Relaxed structures from a DFT study of Se on O's site in YOF (R-3m)

They can include metastable forms and reference structures, such as a clean host or a free molecule. Learned potentials proposed many of the starting structures, and made any amorphous part.

A periodic cell (F44O43SeY44), relaxed in r2SCAN with forces of up to 0.12 eV/Å left:
132
Lattice="-1.8981 -1.0959 12.5995 -11.3886 2.1917 -6.2998 3.7962 -10.9587 -6.2998" pbc="T T T"
Se -7.607 -8.755 -10.694
O -5.651 -7.625 -8.596
O -7.59 -4.389 -8.611
Y -7.602 -8.761 -7.973
Y -3.794 -8.765 -8.04
Y -5.686 -5.449 -8.029
F -1.934 -9.879 -7.002
F -7.597 -6.587 -6.992
F -3.779 -6.563 -6.978
F -9.473 -3.293 -7.004
F -0.156 -8.675 -5.655
F -9.294 0.915 -5.741
F -7.606 -8.768 -5.602
F -3.827 -8.762 -5.627
F -9.495 -5.503 -5.627
F -5.706 -5.48 -5.635
F -1.916 -5.448 -5.612
F -7.583 -2.215 -5.621
Y -5.723 -9.866 -4.558
Y -1.991 -9.847 -4.571
Y 1.575 -9.633 -4.577
Y -7.601 -6.59 -4.56
Y -3.821 -6.556 -4.571
Y -0.066 -6.488 -4.567
Y -9.465 -3.354 -4.57
Y -5.706 -3.295 -4.578
Y -7.588 -0.018 -4.587
O -5.707 -7.671 -4.021
O -1.938 -7.647 -4.004
O 1.819 -7.56 -4.003
O -7.598 -4.418 -4.022
O -3.807 -4.371 -4.02
O -9.475 -1.184 -4.027
O -5.689 -1.104 -4.019
O -5.71 -9.856 -2.287
O -1.919 -9.851 -2.301
O 1.838 -9.811 -2.291
O -7.606 -6.585 -2.285
O -3.825 -6.568 -2.302
O -0.038 -6.552 -2.289
O -9.497 -3.28 -2.318
O -5.743 -3.289 -2.336
O -1.925 -3.279 -2.289
O -11.402 -0.042 -2.299
O -7.623 0.014 -2.322
O -3.811 0.001 -2.294
Y -5.697 -7.662 -1.759
Y -0.019 -4.377 -1.756
Y -5.718 -1.1 -1.752
Y -9.494 -7.671 -1.694
Y -1.924 -7.657 -1.739
Y 1.88 -7.636 -1.728
Y -7.61 -4.381 -1.739
Y -3.832 -4.372 -1.747
Y -9.503 -1.102 -1.748
Y -1.92 -1.097 -1.703
F -3.794 -8.779 -0.697
F -0.033 -8.747 -0.673
F -1.952 -5.485 -0.694
F -9.498 -5.357 -0.732
F -5.716 -5.443 -0.699
F 0.009 -2.265 -0.679
F -7.609 -2.176 -0.704
F -3.939 -2.231 -0.749
F -9.518 1.118 -0.698
F -7.547 -8.744 -0.635
F -5.57 -7.582 0.635
F -9.51 -7.392 0.579
F -0.016 -4.548 0.636
F -2.066 -1.365 0.554
F 0.003 -10.962 0.675
F -1.906 -7.682 0.688
F -3.801 -4.382 0.68
F -7.592 -4.346 0.681
F -9.503 -1.074 0.673
F -5.736 -1.079 0.686
Y -3.733 -8.775 1.73
Y 0.014 -8.785 1.743
Y -7.294 -8.561 1.71
Y -1.928 -5.552 1.746
Y -9.5 -5.433 1.721
Y -5.657 -5.404 1.734
Y -0.022 -2.548 1.687
Y -11.395 -2.169 1.732
Y -7.594 -2.18 1.724
Y -3.807 -2.185 1.722
O -1.878 -9.87 2.289
O 1.895 -9.872 2.297
O -5.619 -9.843 2.274
O -3.805 -6.585 2.309
O -0.001 -6.612 2.306
O -7.536 -6.479 2.289
O -1.938 -3.394 2.311
O -9.495 -3.254 2.283
O -5.688 -3.266 2.283
O -11.405 0.008 2.297
O -7.633 0.009 2.294
O -3.885 0.028 2.268
O -3.784 -8.764 4.012
O -0.002 -8.789 4.034
O -5.671 -5.453 4.019
O -1.901 -5.5 4.024
O -11.391 -2.195 4.003
O -7.563 -2.202 3.975
O -3.782 -2.168 3.996
Y -9.481 -3.28 4.55
Y -1.912 -9.867 4.552
Y -3.794 -6.572 4.577
Y 0.002 -6.577 4.575
Y -5.684 -3.267 4.559
Y -1.905 -3.298 4.575
Y -11.395 -0.007 4.595
Y -7.601 -0.008 4.565
Y -3.817 0.015 4.568
F -9.386 -1.155 5.544
F -1.898 -7.651 5.622
F -7.589 -4.372 5.6
F -3.791 -4.362 5.621
F -0.003 -4.388 5.619
F -5.693 -1.089 5.609
F -1.887 -1.07 5.609
F -0.082 -10.961 5.684
F -0.023 -6.542 6.996
F -5.698 -3.276 6.977
F -1.905 -3.263 6.983
F -7.577 0 6.983
Y -3.82 -4.353 8.036
Y -5.7 -1.101 8.034
Y -1.912 -1.1 8.061
O -1.922 -5.434 8.588
O -3.806 -2.181 8.595
O -1.912 -1.093 10.35

A periodic cell (F44O43SeY44, charge +2), relaxed in r2SCAN:
132
Lattice="-1.8981 -1.0959 12.5995 -11.3886 2.1917 -6.2998 3.7962 -10.9587 -6.2998" pbc="T T T"
Se -7.608 -8.87 -10.488
O -5.674 -7.584 -8.563
O -7.592 -4.383 -8.609
Y -3.796 -8.759 -8.046
Y -5.667 -5.389 -8.009
Y -7.599 -8.512 -7.756
F -1.936 -9.876 -7.005
F -3.781 -6.568 -6.977
F -9.467 -3.274 -7.008
F -7.596 -6.455 -6.904
F -3.883 -8.803 -5.674
F -0.141 -8.69 -5.656
F -9.419 0.767 -5.744
F -9.515 -5.496 -5.607
F -5.694 -5.452 -5.611
F -1.929 -5.424 -5.637
F -7.629 -2.207 -5.575
F -7.608 -8.706 -5.539
Y -1.979 -9.855 -4.585
Y 1.596 -9.579 -4.578
Y -3.833 -6.552 -4.573
Y -0.1 -6.483 -4.605
Y -5.716 -3.291 -4.563
Y -7.6 -0.014 -4.596
Y -5.708 -9.867 -4.549
Y -7.603 -6.571 -4.485
Y -9.473 -3.392 -4.524
O 1.826 -7.49 -4.062
O -5.705 -7.67 -4.01
O -1.955 -7.653 -4.036
O -7.605 -4.418 -3.971
O -3.818 -4.375 -4.015
O -9.559 -1.226 -3.953
O -5.701 -1.095 -4.023
O -11.401 0.733 -2.916
O -5.707 -9.861 -2.294
O -1.902 -9.852 -2.318
O 1.869 -9.743 -2.275
O -3.828 -6.573 -2.304
O -0.05 -6.563 -2.321
O -5.733 -3.291 -2.315
O -1.927 -3.291 -2.313
O -7.604 0.025 -2.334
O -3.802 0.004 -2.302
O -7.599 -6.61 -2.227
O -9.487 -3.349 -2.214
Y -0.028 -4.401 -1.822
Y -5.687 -1.096 -1.76
Y -0.018 -10.913 -1.746
Y -9.502 -7.705 -1.687
Y -5.677 -7.68 -1.744
Y -1.931 -7.658 -1.748
Y 1.858 -7.567 -1.723
Y -7.573 -4.412 -1.694
Y -3.819 -4.379 -1.747
Y -9.362 -1.149 -1.729
Y -1.934 -1.112 -1.741
F -0.002 -2.293 -0.796
F -3.79 -8.786 -0.697
F -0.039 -8.736 -0.676
F -1.956 -5.495 -0.706
F -5.685 -5.445 -0.669
F -7.58 -2.154 -0.716
F -3.907 -2.215 -0.745
F -9.667 1.026 -0.745
F -7.561 -8.807 -0.582
F -9.514 -5.566 -0.615
F -1.974 -1.432 0.541
F 0.076 -10.979 0.631
F -0.014 -4.634 0.576
F -1.913 -7.68 0.692
F -5.58 -7.586 0.651
F -3.755 -4.356 0.708
F -7.597 -4.326 0.67
F -9.486 -1.124 0.677
F -5.705 -1.079 0.694
F -9.497 -7.756 0.82
Y -0.005 -2.625 1.42
Y -3.736 -8.785 1.718
Y 0.012 -8.801 1.734
Y -7.306 -8.518 1.729
Y -9.48 -5.412 1.734
Y -5.631 -5.385 1.733
Y -7.59 -2.178 1.735
Y -3.79 -2.168 1.706
Y -11.39 -2.148 1.739
Y -1.926 -5.57 1.76
O -1.875 -9.883 2.272
O 1.892 -9.876 2.337
O -5.671 -9.84 2.26
O -3.804 -6.589 2.316
O -0.009 -6.627 2.326
O -7.528 -6.446 2.286
O -1.843 -3.398 2.345
O -9.493 -3.27 2.296
O -5.674 -3.25 2.282
O -11.399 0.022 2.279
O -7.625 0.011 2.288
O -3.828 0.047 2.255
O -3.8 -8.784 3.994
O -0.008 -8.812 4.038
O -5.668 -5.434 4.021
O -11.386 -2.192 3.971
O -7.572 -2.183 3.976
O -3.803 -2.136 3.977
O -1.911 -5.514 4.066
Y -1.919 -9.881 4.544
Y -3.812 -6.594 4.577
Y -0.014 -6.633 4.566
Y -9.487 -3.27 4.556
Y -2.036 -3.32 4.567
Y -5.71 -3.246 4.563
Y -11.375 -0.012 4.567
Y -7.593 0.003 4.562
F -0.006 -3.881 5.316
F -1.903 -7.678 5.623
F -7.608 -4.343 5.606
F -3.806 -4.331 5.589
F -9.402 -1.14 5.56
F -5.687 -1.064 5.613
F -1.741 -1.142 5.555
F -0.055 -10.995 5.715
F -0.003 -6.347 6.859
F -5.707 -3.278 6.972
F -1.916 -3.296 6.975
F -7.601 -0.004 6.992
Y -3.839 -4.358 8.025
Y -5.706 -1.108 8.017
Y -1.918 -1.107 8.067
O -1.922 -5.444 8.558
O -3.806 -2.181 8.581
O -1.909 -1.113 10.349

A periodic cell (F44O43SeY44, charge +4), relaxed in r2SCAN:
132
Lattice="-1.8981 -1.0959 12.5995 -11.3886 2.1917 -6.2998 3.7962 -10.9587 -6.2998" pbc="T T T"
O -7.251 -8.745 -9.875
O -7.661 -4.358 -8.633
F -5.433 -7.584 -8.201
Y -3.647 -8.952 -8.038
Y -5.801 -5.329 -8.039
Y -7.392 -8.972 -7.636
F -1.923 -9.959 -7.014
F -7.498 -6.626 -7.008
F -9.488 -3.288 -6.998
F -0.331 -8.563 -5.819
F -3.695 -8.51 -5.753
F -5.454 -5.597 -5.773
F -2.096 -5.622 -5.779
F -9.453 -5.498 -5.682
F -7.582 -2.196 -5.629
F -9.57 1.121 -5.585
F -7.526 -8.792 -5.47
Y 1.56 -9.386 -5.281
Y -7.55 -6.577 -4.574
Y -0.108 -6.468 -4.575
Y -9.431 -3.334 -4.594
Y -5.661 -3.289 -4.572
Y -7.585 -0.045 -4.586
Y -1.966 -9.815 -4.528
Y -3.79 -6.56 -4.436
O 1.796 -7.657 -4.072
O -7.515 -4.426 -4.065
O -5.661 -7.686 -3.977
O -3.784 -4.374 -3.986
O -9.463 -1.154 -4.003
O -5.691 -1.123 -4.025
O -1.902 -7.658 -3.924
Se 2.244 -10.989 -3.462
O -1.938 -9.885 -2.26
O -7.568 -6.574 -2.316
O -0.001 -6.534 -2.297
O -9.418 -3.346 -2.298
O -5.682 -3.303 -2.292
O -1.907 -3.264 -2.311
O -7.57 -0.076 -2.324
O -3.834 0.025 -2.34
O -5.717 -9.873 -2.246
O -3.796 -6.557 -2.225
O -11.279 -0.069 -2.185
O 2.031 -9.961 -2.03
Y -9.461 -7.64 -1.855
Y -1.911 -1.112 -1.789
Y -5.684 -7.664 -1.725
Y -1.898 -7.65 -1.694
Y 1.855 -7.584 -1.748
Y -7.541 -4.413 -1.731
Y -3.785 -4.361 -1.707
Y -0.027 -4.351 -1.746
Y -9.425 -1.211 -1.699
Y -5.658 -1.141 -1.743
F 0.037 -8.776 -0.76
F -3.807 -8.759 -0.661
F -7.599 -8.741 -0.684
F -9.507 -5.557 -0.671
F -1.888 -5.442 -0.684
F -3.778 -2.156 -0.662
F -0.014 -2.2 -0.661
F -5.693 -5.48 -0.644
F -7.525 -2.211 -0.632
F -9.323 1.075 -0.602
F -9.573 -7.817 0.642
F -1.849 -0.877 0.56
F -0.011 -10.95 0.678
F -5.709 -7.66 0.693
F -1.871 -7.648 0.667
F -7.61 -4.427 0.716
F 0.039 -4.37 0.68
F -3.793 -4.337 0.711
F -9.487 -1.107 0.691
F -5.626 -1.057 0.805
Y -7.538 -8.74 1.579
Y -3.839 -8.727 1.693
Y 0.015 -8.728 1.687
Y -5.694 -5.483 1.743
Y -1.862 -5.451 1.687
Y -9.512 -5.427 1.702
Y -11.404 -2.194 1.704
Y -7.587 -2.186 1.749
Y -3.801 -2.203 1.738
Y 0.106 -2.315 1.752
Y -9.494 1.066 1.833
O 1.919 -9.852 2.234
O -1.955 -9.823 2.203
O 0.04 -6.55 2.246
O -5.767 -9.849 2.326
O -7.645 -6.658 2.322
O -3.777 -6.548 2.253
O -9.485 -3.28 2.284
O -5.686 -3.32 2.315
O -1.859 -3.226 2.258
O -11.39 -0.017 2.297
O -7.601 0.044 2.285
O -3.701 0.212 2.322
O -0.015 -8.725 3.924
O -1.854 -5.419 3.94
O -3.877 -8.705 4.032
O -11.424 -2.199 3.978
O -7.595 -2.178 4.014
O -3.822 -2.141 4.007
O -5.71 -5.565 4.07
Y -1.956 -9.794 4.369
Y 0.028 -6.564 4.526
Y -3.691 -6.492 4.502
Y -5.703 -3.299 4.569
Y -1.869 -3.264 4.561
Y -9.529 -3.238 4.553
Y -11.427 -0.022 4.561
Y -7.635 -0.004 4.599
Y -3.95 -0.02 4.688
F -0.065 -10.867 5.25
F -1.861 -7.572 5.544
F -7.643 -4.387 5.585
F -3.764 -4.379 5.577
F 0.022 -4.438 5.609
F -9.556 -1.103 5.623
F -5.732 -1.107 5.638
F -1.805 -1.128 5.689
F -5.708 -3.31 6.944
F 0 -6.582 6.999
F -1.894 -3.292 6.973
F -7.662 0 6.992
Y -3.832 -4.352 8.004
Y -5.729 -1.101 8.019
Y -1.918 -1.127 8.058
O -1.972 -5.461 8.539
O -3.825 -2.185 8.555
O -1.898 -1.097 10.298

A periodic cell (F44O43SeY44, charge -2), relaxed in r2SCAN with forces of up to 0.11 eV/Å left:
132
Lattice="-1.8981 -1.0959 12.5995 -11.3886 2.1917 -6.2998 3.7962 -10.9587 -6.2998" pbc="T T T"
Se -7.481 -8.697 -10.756
O -7.595 -4.39 -8.597
O -5.742 -7.691 -8.478
Y -3.767 -8.673 -8.098
Y -5.586 -5.491 -8.09
Y -7.6 -8.773 -8.002
F -1.905 -9.893 -6.991
F -7.647 -6.589 -6.966
F -9.482 -3.3 -7.008
F -3.755 -6.558 -6.907
F -9.377 0.65 -5.805
F -0.116 -8.684 -5.653
F -7.6 -8.78 -5.601
F -3.818 -8.765 -5.634
F -9.503 -5.494 -5.613
F -5.703 -5.489 -5.641
F -1.906 -5.443 -5.608
F -7.601 -2.24 -5.632
Y -5.705 -9.873 -4.58
Y -1.972 -9.854 -4.588
Y 1.638 -9.664 -4.603
Y -7.597 -6.595 -4.581
Y -3.812 -6.565 -4.57
Y -0.067 -6.502 -4.573
Y -9.459 -3.362 -4.552
Y -5.699 -3.305 -4.594
Y -7.587 -0.061 -4.589
O -5.699 -7.677 -4.029
O -1.933 -7.655 -4.009
O 1.785 -7.572 -3.972
O -7.583 -4.427 -4.019
O -3.813 -4.382 -4.028
O -9.475 -1.215 -3.986
O -5.682 -1.125 -4.04
O -5.709 -9.863 -2.294
O -1.902 -9.85 -2.31
O 1.854 -9.829 -2.318
O -7.598 -6.598 -2.293
O -3.817 -6.57 -2.297
O -0.053 -6.55 -2.28
O -9.485 -3.294 -2.302
O -5.728 -3.289 -2.339
O -1.937 -3.299 -2.317
O -11.391 -0.046 -2.313
O -7.609 0 -2.316
O -3.816 -0.024 -2.321
Y -5.697 -7.673 -1.763
Y -0.02 -4.382 -1.763
Y -5.724 -1.09 -1.765
Y -9.482 -7.677 -1.694
Y -1.919 -7.668 -1.729
Y 1.899 -7.645 -1.729
Y -7.595 -4.384 -1.727
Y -3.835 -4.377 -1.74
Y -9.479 -1.095 -1.737
Y -1.925 -1.115 -1.721
F -3.908 -2.229 -0.76
F -3.78 -8.791 -0.717
F -0.008 -8.762 -0.687
F -1.936 -5.471 -0.691
F -9.464 -5.352 -0.742
F -5.719 -5.44 -0.718
F -0.079 -2.273 -0.716
F -7.594 -2.174 -0.709
F -9.522 1.064 -0.67
F -7.531 -8.743 -0.589
F -9.807 -7.35 0.52
F -5.513 -7.56 0.559
F 0.027 -4.517 0.63
F -2.081 -1.268 0.57
F 0.013 -10.964 0.667
F -1.878 -7.686 0.669
F -3.803 -4.369 0.659
F -7.589 -4.312 0.662
F -9.486 -1.102 0.693
F -5.722 -1.093 0.672
Y 0.007 -8.789 1.741
Y -1.872 -5.519 1.74
Y -9.534 -5.431 1.726
Y 0.021 -2.5 1.685
Y -11.385 -2.17 1.738
Y -7.573 -2.204 1.724
Y -3.8 -2.196 1.71
Y -3.793 -8.723 1.794
Y -7.126 -8.486 1.843
Y -5.638 -5.494 1.8
O -5.598 -9.993 2.206
O -7.649 -6.408 2.22
O -1.859 -9.874 2.284
O 1.901 -9.878 2.288
O 0.019 -6.615 2.307
O -3.677 -6.517 2.266
O -1.916 -3.36 2.282
O -9.496 -3.25 2.293
O -5.674 -3.264 2.281
O -11.393 0.004 2.29
O -7.615 0.008 2.286
O -3.877 0.03 2.257
O 0.027 -8.785 4.027
O -1.875 -5.484 4.026
O -11.392 -2.193 4.012
O -7.56 -2.195 3.971
O -3.756 -2.16 3.98
O -3.67 -8.816 4.058
O -5.653 -5.341 4.068
Y -1.868 -9.889 4.545
Y -3.863 -6.621 4.507
Y -3.797 0.017 4.544
Y -0.003 -6.578 4.577
Y -9.468 -3.301 4.551
Y -1.896 -3.31 4.56
Y -5.667 -3.235 4.554
Y -11.388 -0.007 4.596
Y -7.587 0 4.564
F -9.349 -1.155 5.536
F -0.095 -11.018 5.626
F -1.874 -7.644 5.633
F -7.588 -4.358 5.613
F 0.014 -4.378 5.631
F -3.763 -4.343 5.629
F -5.664 -1.081 5.595
F -1.892 -1.085 5.619
F -0.018 -6.537 6.992
F -5.685 -3.274 6.976
F -1.886 -3.268 6.988
F -7.529 -0.02 6.955
Y -3.817 -4.363 8.013
Y -5.7 -1.09 8.023
Y -1.904 -1.1 8.049
O -1.913 -5.438 8.586
O -3.791 -2.186 8.585
O -1.896 -1.101 10.339

A periodic cell (F44O43SeY44, charge -4), relaxed in r2SCAN with forces of up to 0.14 eV/Å left:
132
Lattice="-1.8981 -1.0959 12.5995 -11.3886 2.1917 -6.2998 3.7962 -10.9587 -6.2998" pbc="T T T"
Se -7.507 -8.866 -10.78
O -7.611 -4.398 -8.593
O -5.786 -7.675 -8.502
Y -3.815 -8.691 -8.112
Y -5.585 -5.488 -8.075
Y -7.614 -8.777 -7.997
F -9.458 -3.327 -7.009
F -1.914 -9.894 -6.946
F -7.646 -6.583 -6.941
F -3.796 -6.588 -6.885
F -9.432 0.444 -5.837
F -7.6 -8.794 -5.585
F -3.813 -8.765 -5.588
F -0.115 -8.747 -5.614
F -9.508 -5.525 -5.606
F -5.71 -5.498 -5.617
F -1.92 -5.47 -5.594
F -7.567 -2.247 -5.643
Y -1.981 -9.852 -4.554
Y 1.638 -9.763 -4.581
Y -7.616 -6.599 -4.563
Y -3.82 -6.579 -4.551
Y -0.049 -6.535 -4.573
Y -5.737 -3.317 -4.566
Y -7.572 -0.05 -4.574
Y -9.555 -3.36 -4.453
O -5.709 -7.689 -4.01
O -1.928 -7.659 -3.987
O 1.816 -7.626 -4.006
O -7.595 -4.454 -3.998
O -3.829 -4.398 -4.019
O -5.678 -1.128 -4.003
O -9.28 -1.237 -3.938
O -5.715 -9.885 -2.297
O -1.939 -9.842 -2.257
O 1.853 -9.85 -2.305
O -7.605 -6.641 -2.259
O -3.824 -6.594 -2.283
O -0.035 -6.573 -2.275
O -5.735 -3.302 -2.318
O -1.953 -3.308 -2.327
O -7.586 0.029 -2.288
O -3.807 -0.021 -2.272
O -9.393 -3.388 -2.203
O -11.367 0.041 -2.179
Y -9.517 -7.671 -1.673
Y -5.702 -7.704 -1.748
Y -1.92 -7.671 -1.696
Y 1.905 -7.661 -1.721
Y -7.574 -4.432 -1.703
Y -3.84 -4.391 -1.722
Y -0.046 -4.389 -1.749
Y -9.537 -1.181 -1.739
Y -5.744 -1.086 -1.734
Y -1.929 -1.127 -1.689
F -3.909 -2.279 -0.762
F -3.833 -8.799 -0.691
F -0.005 -8.787 -0.682
F -5.709 -5.472 -0.704
F -1.94 -5.473 -0.692
F -9.518 -5.423 -0.703
F -7.581 -2.163 -0.669
F -7.5 -8.831 -0.585
F -0.24 -2.321 -0.609
F -9.479 1.1 -0.638
F -2.38 -0.929 0.525
F -5.575 -7.558 0.576
F -9.47 -7.435 0.608
F 0.058 -4.593 0.567
F -0.019 -10.992 0.7
F -1.903 -7.718 0.652
F -3.837 -4.385 0.662
F -7.615 -4.32 0.66
F -9.501 -1.105 0.722
F -5.718 -1.091 0.697
Y -9.533 -5.442 1.723
Y -7.589 -2.219 1.745
Y -3.836 -2.182 1.735
Y -9.51 1.072 1.72
Y -0.013 -8.84 1.754
Y -3.841 -8.706 1.806
Y -7.236 -8.457 1.843
Y -5.608 -5.515 1.83
Y -1.794 -5.477 1.818
Y 0.097 -2.712 1.84
Y -11.406 -2.182 1.771
O -5.675 -9.969 2.168
O -2.008 -3.269 2.205
O -1.902 -9.89 2.305
O 1.903 -9.914 2.307
O -0.01 -6.756 2.28
O -3.66 -6.53 2.272
O -7.634 -6.351 2.275
O -9.515 -3.257 2.321
O -5.701 -3.275 2.3
O -11.4 -0.007 2.32
O -7.621 -0.009 2.303
O -3.927 0.048 2.357
O 0.014 -8.8 4.019
O -11.43 -2.193 4.048
O -7.571 -2.206 3.997
O -3.766 -2.171 4.006
O -3.709 -8.852 4.066
O -2.013 -5.562 4.104
O -5.643 -5.349 4.095
Y -3.894 -6.66 4.524
Y -0.02 -6.485 4.524
Y -1.812 -3.377 4.502
Y -1.872 -9.877 4.566
Y -9.486 -3.317 4.584
Y -5.655 -3.244 4.578
Y -11.397 -0.01 4.632
Y -7.597 -0.012 4.579
Y -3.805 -0.01 4.585
F -9.354 -1.146 5.532
F -0.011 -10.881 5.632
F -7.59 -4.387 5.617
F -5.68 -1.09 5.62
F -1.885 -7.707 5.665
F 0.003 -4.409 5.726
F -3.787 -4.324 5.679
F -1.922 -1.068 5.663
F -0.034 -6.549 7.024
F -5.716 -3.277 7.006
F -1.887 -3.277 7.017
F -7.538 -0.032 6.968
Y -3.83 -4.373 8.013
Y -5.716 -1.097 8.064
Y -1.908 -1.126 8.062
O -1.929 -5.465 8.594
O -3.807 -2.193 8.606
O -1.906 -1.132 10.368

A periodic cell (F44O43SeY44, charge -3, atomic moments summing to 0.6 μB), relaxed in r2SCAN with forces of up to 0.17 eV/Å left:
132
Lattice="-1.8981 -1.0959 12.5995 -11.3886 2.1917 -6.2998 3.7962 -10.9587 -6.2998" pbc="T T T"
Se -7.507 -8.815 -10.784
O -7.606 -4.393 -8.588
O -5.777 -7.668 -8.504
Y -3.8 -8.667 -8.117
Y -5.569 -5.479 -8.064
Y -7.602 -8.775 -8
F -1.913 -9.889 -6.964
F -9.454 -3.318 -7.004
F -7.641 -6.585 -6.948
F -3.772 -6.574 -6.889
F -9.417 0.487 -5.822
F -7.593 -8.789 -5.592
F -3.814 -8.76 -5.6
F -0.127 -8.732 -5.627
F -9.498 -5.51 -5.609
F -5.7 -5.487 -5.616
F -1.9 -5.463 -5.598
F -7.568 -2.243 -5.63
Y -1.984 -9.846 -4.564
Y 1.592 -9.767 -4.574
Y -7.597 -6.597 -4.566
Y -3.808 -6.573 -4.553
Y -0.037 -6.529 -4.575
Y -5.711 -3.304 -4.569
Y -7.563 -0.042 -4.577
Y -9.492 -3.365 -4.497
O -5.7 -7.68 -4.011
O -1.919 -7.653 -3.989
O 1.842 -7.636 -4.034
O -7.583 -4.442 -4.002
O -3.814 -4.389 -4.018
O -5.662 -1.115 -4.007
O -9.317 -1.232 -3.935
O -5.69 -9.88 -2.306
O 1.852 -9.852 -2.303
O -1.932 -9.832 -2.263
O -7.594 -6.621 -2.261
O -3.813 -6.584 -2.284
O -0.015 -6.569 -2.29
O -5.732 -3.293 -2.325
O -1.937 -3.298 -2.322
O -7.58 0.028 -2.293
O -3.786 -0.007 -2.269
O -9.427 -3.344 -2.242
O -11.353 0.002 -2.226
Y -0.027 -4.385 -1.754
Y -9.493 -7.668 -1.675
Y -5.69 -7.695 -1.747
Y -1.91 -7.664 -1.705
Y 1.915 -7.661 -1.734
Y -7.579 -4.412 -1.705
Y -3.831 -4.384 -1.729
Y -9.476 -1.133 -1.719
Y -5.719 -1.081 -1.738
Y -1.914 -1.122 -1.696
F -3.902 -2.276 -0.762
F -3.813 -8.785 -0.686
F -0.002 -8.772 -0.679
F -1.923 -5.468 -0.696
F -9.533 -5.391 -0.716
F -5.701 -5.446 -0.709
F -7.575 -2.162 -0.681
F -9.48 1.092 -0.658
F -7.45 -8.855 -0.596
F -0.213 -2.304 -0.611
F -2.359 -0.934 0.525
F -5.558 -7.535 0.577
F -9.263 -7.394 0.576
F 0.065 -4.572 0.583
F 0.006 -10.975 0.698
F -1.882 -7.691 0.665
F -3.805 -4.381 0.669
F -7.607 -4.318 0.654
F -9.489 -1.1 0.712
F -5.71 -1.092 0.685
Y -9.508 -5.437 1.728
Y -7.577 -2.213 1.746
Y -3.825 -2.183 1.729
Y -9.501 1.08 1.722
Y 0.003 -8.809 1.751
Y -3.831 -8.707 1.804
Y -7.221 -8.431 1.832
Y -5.6 -5.501 1.832
Y -1.819 -5.483 1.785
Y 0.106 -2.658 1.798
Y -11.392 -2.176 1.761
O -5.67 -9.962 2.174
O -1.974 -3.277 2.229
O -1.879 -9.877 2.299
O 1.915 -9.894 2.307
O 0.015 -6.689 2.299
O -3.648 -6.522 2.274
O -7.605 -6.323 2.311
O -9.499 -3.251 2.316
O -5.684 -3.269 2.299
O -11.391 -0.001 2.315
O -7.611 -0.005 2.295
O -3.941 0.033 2.357
O 0.027 -8.78 4.014
O -11.414 -2.19 4.044
O -7.559 -2.199 3.996
O -3.757 -2.169 4.011
O -3.688 -8.835 4.064
O -1.944 -5.513 4.068
O -5.619 -5.341 4.103
Y -3.864 -6.64 4.522
Y -1.848 -3.331 4.535
Y -1.862 -9.87 4.561
Y -0.003 -6.53 4.551
Y -9.475 -3.309 4.576
Y -5.655 -3.238 4.581
Y -11.376 -0.004 4.623
Y -7.588 -0.005 4.578
Y -3.81 0.004 4.592
F -9.343 -1.144 5.543
F -1.862 -7.679 5.648
F -7.583 -4.374 5.619
F -5.669 -1.082 5.628
F -1.904 -1.081 5.647
F 0.018 -10.835 5.668
F 0.018 -4.397 5.68
F -3.754 -4.328 5.669
F -0.025 -6.536 7.022
F -5.693 -3.275 6.999
F -1.873 -3.269 7.008
F -7.531 -0.017 6.976
Y -3.814 -4.369 8.019
Y -5.696 -1.086 8.058
Y -1.895 -1.111 8.066
O -1.915 -5.458 8.591
O -3.791 -2.187 8.602
O -1.896 -1.12 10.37
